compound; symmetry; system; expt.; method; result
Sb4AsTe7; P-3m1; -; -; r2SCAN+rVV10; formation energy -0.06 eV/atom
In1 Rb1 Te1; Cmcm; -; -; rev-vdW-DF2; formation energy -0.68 eV/atom
C1 Ga1 Hf1 Ta1; P63mc; -; -; DFT (r2SCAN); atomic volume 15.0 Å³ per atom
Li4 O10 Ti2 V3; P-1; -; -; r2SCAN+U; "crystal density 3.97 g/cc; energy relative to the most stable decomposition products 29 meV/atom"
P4Se4; P21/c; -; -; the study of doping limits (r2SCAN+rVV10, against HSE06's band edges); CBM energy minus n-type Fermi-level pinning energy 0.63 eV
Ce1 N2 Sr1; R-3m; -; -; DFT (r2SCAN); high-frequency dielectric constant ε∞ (r2SCAN) 8.22
RbMgPO4; Pnma; -; -; hybrid DFT (HSE06); calculated E_gap 6.00 eV
chalcopyrite ZnGeP2; I-42d; -; band gap = 2.0 eV (single crystal, absorption edge and electroreflectance); DD-r2SCANH with spin-orbit coupling; calculated E_gap 1.88 eV
Co5 O8; F-43m; -; -; DFT (r2SCAN); net magnetization 0.38 μB/atom
Ba3ZnO4; Pnma; -; -; DFT (r2SCAN); "equilibrium morphology flatness 1.026; elongation of the equilibrium crystal habit 1.11; sphericity of the Wulff shape 0.92; E_f of a 5 nm nanoparticle -2.367 eV/atom"
Ga5 Ni2 Sr1; Immm; -; -; DFT (r2SCAN); formation energy -0.46 eV/atom
La2 Sn5; Cmmm; -; volume = 27.70 Å³/atom (293 K, diffraction); DFT (r2SCAN); atomic volume 28.5 Å³ per atom
ordered Cd0.25Zn0.75Se; Pmn21; -; -; r2SCAN+rVV10; atomic volume 23.8 Å³ per atom
Ag1 Hg2 N1 O5; Pnma; -; -; r2SCAN+D4; E_exfol 33.2 meV/Å²
ordered Sn0.5Ge0.5S2; I-4; (1 0 0) slab; -; r2SCAN+rVV10; γ_surf 0.54 J/m2
orthorhombic perovskite YGaO3; -; Fe_i; -; r2SCAN, against HSE06's band edges; "donor transition level below the conduction band minimum 1.14 eV; acceptor ionization energy ΔEA from the valence band edge 5.49 eV; ionisation energy of the defect's deepest level with respect to the closer band edge 2.40 eV"